Computed values

When NZr (Fm-3m) is measured, the C44 is 138 GPa (295 K, neutron scattering).
Q: What does PBE0 give for rock-salt NZr (Fm-3m)?
A: The single-crystal elastic constant C33 is 587 GPa, the single-crystal elastic constant C44 is 130 GPa and the single-crystal elastic constant C66 is 130 GPa.

Q: What does r2SCAN give for LiO₄PZn (Cc)?
A: The formation enthalpy is -2.33 eV/atom.

Experimentally, FeSe (P4/nmm) has a Debye temperature of 223 K (in the orthorhombic phase below about 90 K, from the low-temperature heat capacity, on a single crystal).
Q: What does r²SCAN+D4 give for β-FeSe (P4/nmm)?
A: The vL is 3.06 km/s, the transverse sound velocity vt is 1.83 km/s and the Debye temperature θD is 205 K.

When B4O7Pb (Pmn21) is measured, the volume is 8.58 Å³/atom (293 K, diffraction).
Q: What does PBEsol give for B₄O₇Pb (Pmn2₁)?
A: The average volume per atom is 8.5 Å3/atom.